Computed values

r²SCAN gives Li2S (space group P63/mmc) an atomic volume of 16 Å³/atom. Experimentally, Li2S (Fm-3m) has a volume of 15.62 Å³/atom (diffraction).